DFT results

formula & space group & case & method & remark & result & experiment \\
\hline
orthorhombic V-Ga compound VGa & Cmmm, orthorhombic & - & r²SCAN-L & - & formation energy per atom -0.20 eV per atom & - \\
rhombohedral ordered BeZnSe$_{1.5}$Te$_{0.5}$ & R3m, rhombohedral & - & PET-MAD-S 1.6 (machine-learned potential) & without LO-TO splitting & highest optical phonon frequency at Γ 551 cm⁻¹ & - \\
SrCr2C2 & I4/mmm & -1% biaxial strain in the (001) plane & HSE06 & - & N(E) within ~0.2 eV of E$_{F}$ 0.228 states/eV per atom; degree of spin polarisation around E$_{F}$ -0.90 %; maximum site-projected spin moment 2.263 μB & - \\
Ta2Al3 & P4/m & - & PBEsol & - & basal-plane ρ$_{e}$-ph at 300 K 28.11 μΩ cm; c-axis electron-phonon resistivity at 300 K 22.64 μΩ cm; λ 0.440; electronic mean free path ℓ at 300 K 5.783 nm & - \\
monoclinic ordered Na$_{0.5}$Li$_{0.5}$AuPbTe$_{2}$ & P2, monoclinic & -3% uniaxial strain along [100], other dimensions held & DD-r²SCANH & - & calculated band-gap energy 1.39 eV & - \\
1T-titanium disulfide & P$\bar{3}$m1, trigonal & -2% uniaxial strain along [11-20] & r²SCAN+D3(BJ) & - & volume per atom 18.8 Å3/atom & unstrained TiS2 (P-3m1): volume 18.96 Å³/atom (diffraction) \\
orthorhombic Ag$_{2}$POF$_{5}$ & Imm2, orthorhombic & - & MS1 & - & formation energy per atom -1.69 eV per atom & - \\
hexagonal La-Al-Sn compound LaAlSn & P$\bar{6}$m2, hexagonal & - & HSE06 & - & volume per atom 26.5 Å3/atom & - \\
stannite Cu$_{2}$ZnSiTe$_{4}$ & I$\bar{4}$2m, tetragonal & - & r²SCAN & - & minimum optical phonon frequency ω$_{min}$ at the Γ point (imaginary modes negative) 57.02 cm⁻¹ & - \\
LiAg2Si & Fm-3m & - & r²SCAN & - & N(E) within ~0.2 eV of E$_{F}$ 0.234 states/eV per atom; mean carrier speed at the Fermi energy 11.32 10⁵ m/s & - \\
CaMgZn2Al & I-4m2 & - & PBEsol & - & N(E) within ~0.2 eV of E$_{F}$ 0.495 states/eV per atom & - \\
In2SnS & I-42d & +0.75% biaxial strain in the (001) plane & PBEsol & - & strain energy E$_{s}$ 0.489 meV/atom; average in-plane normal stress (+ tensile, − compressive) 0.345 GPa & - \\
hexagonal molybdenum vanadium selenide (MoVSe$_{4}$) & P$\bar{6}$m2, hexagonal & - & HISS & doubtful: the gap is so narrow that the bands may be crossed or inverted & calculated band-gap energy 0.13 eV & - \\
tetragonal Ba$_{4}$SiP & P4/mmm, tetragonal & - & PBEsol & - & minimum optical phonon frequency ω$_{min}$ at the Γ point (imaginary modes negative) 33.81 cm⁻¹ & - \\
tetragonal tantalum cobalt germanide (Ta$_{4}$CoGe) & I422, tetragonal & - & r²SCAN & - & volume per atom 16.0 Å3/atom & - \\
monoclinic ordered Zn$_{0.5}$Hg$_{0.5}$Se$_{0.5}$Te$_{0.5}$ & Cm, monoclinic & - & HISS & - & orientationally averaged effective hole mass (harmonic average) 0.215 m0 & - \\